Task: estimate the GGA-PBEsol result for Nb5C2N3 (space group R-3m, No. 166) (under an applied pressure of 2 GPa).
Answer: DOS within ~0.2 eV of EF 0.431 states/eV per atom

Task: estimate the r2SCAN+D3(BJ) result for SnSeTe (space group P63mc, No. 186).
Answer: atomic volume 27.7 A^3/atom

Q: What does LDA give for indium aluminum arsenide (In3Al2As5) (space group Cm, No. 8) (remark: doubtful: it includes the strain energy of another functional's geometry)?
A: The formation energy per atom is -0.31 eV per atom.

Q: What does EAM (force field) give for intermetallic CuPt7 (space group Fm-3m, No. 225) (-1% [110] uniaxial strain)?
A: The strain energy is 1.024 meV per atom and the applied uniaxial stress (σ > 0 for tension) is -2.287 GPa.

Q: What does vdW-DF2 give for Ti2GeO6 (space group C2) (remark: doubtful)?
A: The mh* (harmonic average over directions) is 3.550 m_e.

Task: estimate the GGA-PBE result for InSbO2S2 (space group Cmmm, No. 65) (remark: doubtful).
Answer: DOS within ~0.2 eV of EF 0.047 states/eV per atom

Task: estimate the SevenNet-l3i5 (machine-learned potential) result for Ni4InSi (space group P-6m2).
Answer: lowest zone-centre optic mode frequency (negative when imaginary) -83.37 cm-1

Q: What does GGA-PBEsol give for α′-CoFe?
A: The atomic volume is 11.0 A^3/atom.
Experimentally, it has a volume of 11.66 Å³/atom (diffraction).

Q: What does GGA-PBEsol give for lanthanum bismuth aluminum oxide (LaBiAl2O6) (space group P-3m1, No. 164) (lattice parameters set to LaYAl2O6 values)?
A: The electron effective mass is 0.46 m_e.

Q: What does LDA give for Pb2Ge2S3Se3 (space group C2/m, No. 12) (remark: doubtful: it includes the strain energy of another functional's geometry)?
A: The formation energy per atom is -0.24 eV per atom.

Task: estimate the GGA-PBEsol result for half-Heusler GdNiSb.
Answer: theoretical density 8.928 g/cm^3, mean NN distance 2.732 Å, cell parameter a 6.310 Å and mean distance d_avg of the 4 nearest atoms from the Gd site 2.732 Å
Experiment gives GdNiSb (F-43m) a = 6.324 Å (powder).

Q: What does GGA-PBE give for Pd3Sn (space group P-6m2) (+1.2% biaxial strain in the (0001) plane) (remark: doubtful)?
A: The DOS within ~0.2 eV of EF is 0.798 states/eV per atom.

Task: estimate the SevenNet-l3i5 (machine-learned potential) result for rock-salt indium monophosphide.
Answer: atomic volume 21.3 A^3/atom
When InP (F-43m) is measured, the volume is 25.41 Å³/atom (diffraction).

Q: What does r²SCAN give for RuNi3SiGe3 (space group Pm, No. 6)?
A: The formation energy per atom is -0.33 eV per atom.

Task: estimate the PET-OMat-S (machine-learned potential) result for Rb2TeCl3I3 (space group R3m, No. 160).
Answer: formation energy per atom -1.17 eV per atom

Task: estimate the GGA-PBE result for TiSiN (space group I41md, No. 109) (-0.8% biaxial strain parallel to (001)).
Answer: net spin moment 0.11 μB per atom